Calculated properties

Within r2SCAN+SOC, GeHfMo in Pnma (+1% biaxial strain in the (010) plane) is found to have a cell volume per atom of 17.2 Å³/atom. Se3Sr2 in I41md (at 2 GPa) was studied in HSE06, where its cell volume per atom equals 27.1 Å³/atom. Experimentally, InLaO3 (Pnma) has a volume of 13.97 Å³/atom (295 K, diffraction). InLaO3 in P63/mmc was studied in LDA, where its cell volume per atom equals 15.1 Å³/atom. MnFeInGa in Pmmm was studied in optB88-vdW, where its cell volume per atom equals 14.9 Å³/atom.